Hf2Ag (I4/mmm) by AM05 → DOS near E_F (about ±0.2 eV) 0.410 states/eV per atom, avg. Fermi velocity v_F 4.692 10⁵ m/s
Pb₃S₂Se (P3̄m1, #164) by PBE → K_0 52 GPa
ZrTiSi₄ (Amm2, #38) by PW91 → DOS near E_F (about ±0.2 eV) 0.230 states/eV per atom
Ge₅SSe₂Te₂ (P1, #1), ordered Cm structure with 40% unlike-atom pairs by PBEsol → cell volume per atom 23 Å³ per atom
Ga2TeSe (P-3m1), +3.6% biaxial strain in the (0001) plane by PET-OMAD-S+D3(BJ) (machine-learned potential) → cell volume per atom 27 Å³ per atom
W2S3Te (Pmc21), -3.6% uniaxial strain along [100] by PBE+D3(BJ) → energy relative to the unstrained structure 18.26 meV/atom, uniaxial tensile stress (negative in compression) -8.736 GPa, directional harmonic mean hole mass ⟨1/m_h*⟩⁻¹ 1.187 m_0
Ir₃Co₇ (P3m1, #156), under an applied pressure of 5 GPa by rev-vdW-DF2 → DOS near E_F (about ±0.2 eV) 1.064 states/eV per atom, spin polarisation in the vicinity of the Fermi level -20.45 %, largest local spin magnetic moment μ_spin 1.628 μB
La₂ScAlO₆ (Pm, #6) by PBEsol → ρ_calc 4.983 g/cc, mean nearest-neighbour distance 1.993 Å, unit-cell edge length a 5.867 Å, b lattice parameter 3.939 Å, c lattice constant 6.778 Å, angle between the a and c axes of the conventional cell 108.5 °
CuMg4As3 (P-6m2) by PBE+D3 (remark: doubtful: it includes the strain energy of another functional's geometry) → heat of formation -0.3 eV/atom
In₃P₂As (C222, #21), +1.5% [010] uniaxial strain by r²SCAN+D3(BJ) → calculated lowest direct bandgap 0.453 eV
M'-LuTaO₄ (P2/c, #13), +1.5% [010] uniaxial strain by LAK → calculated lowest direct bandgap 5.143 eV
MgZn₂O₃ (P3̄m1, #164), under an applied pressure of 12 GPa by GW (G0W0@PBE) → calculated lowest direct bandgap 3.631 eV; vs experiment: MgZn2O3 (alloy, P63mc): band gap 3.99 eV (film, optical transmission)